When In$_{3}$Ra$_{2}$BaSi$_{3}$H$_{3}$ (R3) is calculated with PET-MAD-S 1.6 (machine-learned potential) (remark: without LO-TO splitting), the highest-frequency Γ mode without LO–TO splitting is 980 cm-1.
We ran TM on Cu$_{3}$AsSe$_{4}$ (Amm2) and found that its theoretical electronic band gap is 0.0 eV. Experimentally, Cu3AsSe4 (I-42m) has a band gap of 0.88 eV (298 K).
We ran HSE06 on Zr3NO (R-3) (+3.38% shear strain between [1-100] and [0001]) and found that its density of states within about 0.2 eV of the Fermi energy is 0.326 states/eV per atom.
We ran MS-PBEl on Ca2ScMoO6 (C2/m) (remark: doubtful) and found that its spin polarisation in the vicinity of the Fermi level is 99.52 % and its maximum atom-resolved spin moment is 0.821 μB.
When PdCo$_{2}$Si$_{2}$ (P4/mbm) (+2.4% biaxial strain in the (100) plane) is calculated with WC, the density of states within about 0.2 eV of the Fermi energy is 0.574 states/eV per atom.
We ran PBEsol+DMFT on CuAgIrBr6 (R3) (+2.4% biaxial strain in the (0001) plane) and found that its largest persistent d-electron local moment in the paramagnet is 0.001 μB, its largest instantaneous d-shell magnetic moment is 0.089 μB and its m*/m$_{band}$ is 1.000.
We ran r²SCAN+D4 on C22H14N2O2S (C2/c) (-0.8% biaxial strain in the (100) plane) and found that its theoretical minimum direct band gap is 1.862 eV.
When cubic antiperovskite Sr$_{3}$SiO is calculated with r2SCAN, the V/N is 26 A^3/atom. In the lab, Sr3SiO (Pnma) shows a volume of 25.54 Å³/atom (diffraction).
We ran r2SCAN on GaIn$_{3}$Te$_{2}$S$_{2}$ (F222) (at 4.5 GPa) and found that its mean nearest-neighbour distance is 2.751 angstrom.
We ran r2SCAN on NaCs$_{3}$Se$_{4}$ (Immm) and found that its direction-averaged hole mass m$_{h}$ (harmonic mean) is 1.153 m_0.
When AgDyLa$_{2}$ (I4/mmm) is calculated with MACE-MPA-0 (machine-learned potential), the ΔH$_{f}$ is -0.1 eV per atom.
When wurtzite lithium bromide (at 1.5 GPa) is calculated with r2SCAN, the direction-averaged hole mass m$_{h}$ (harmonic mean) is 1.081 m_0.
We ran PET-OMat-S (machine-learned potential) on AlScCdS$_{2}$Te$_{2}$ (C2) and found that its lowest optical-branch frequency at the BZ center (negative for an imaginary mode) is 42.91 cm-1.
When VCu3 (Fm-3m) is calculated with PBEsol, the lowest optical-branch frequency at the BZ center (negative for an imaginary mode) is 183.3 cm-1.
When FeCrH (Pmma) is calculated with HSE06, the density of states within about 0.2 eV of the Fermi energy is 0.472 states/eV per atom.
We ran LDA on Ag3P11 (Cm) and found that its theoretical electronic band gap is 0.8 eV.
We ran TM on MgHfPtZn (P42/mmc) and found that its density of states within about 0.4 eV of the Fermi energy is 0.430 states/eV per atom.
We ran LDA on RuCo3Ag (R3m) and found that its magnetic moment per atom is 0.9 μB per atom.
We ran r²SCAN+rVV10 on SnReTeS$_{2}$Se (Cm) and found that its ΔH$_{f}$ is -0.3 eV per atom.
When SnNiIr$_{2}$ (P4/mmm) is calculated with LDA+SOC, the theoretical electronic band gap is 0.0 eV.
When CoZr$_{2}$As$_{2}$ (P6$_{3}$/mmc) is calculated with LDA, the density of states within about 0.2 eV of the Fermi energy is 0.617 states/eV per atom and the maximum atom-resolved spin moment is 0.331 μB.
When CdAg$_{2}$GeSe$_{2}$Te$_{2}$ (Fmm2) is calculated with r2SCAN, the unit-cell parameter a is 8.573 angstrom, the b-axis length is 8.823 angstrom, the lattice parameter c is 12.38 angstrom, the ρ is 5.772 g/cm³ and the mean nearest-neighbour distance is 2.557 angstrom.
We ran HSE06 on CaFeNiSi2 (I-4m2) (-3% biaxial strain in the (001) plane, other dimensions held) and found that its theoretical electronic band gap is 0.0 eV.
When MoNi7 (Fm-3m) (-4.5% biaxial strain in the (001) plane, other dimensions held) is calculated with r2SCAN, the magnetic moment per atom is 0.2 μB per atom.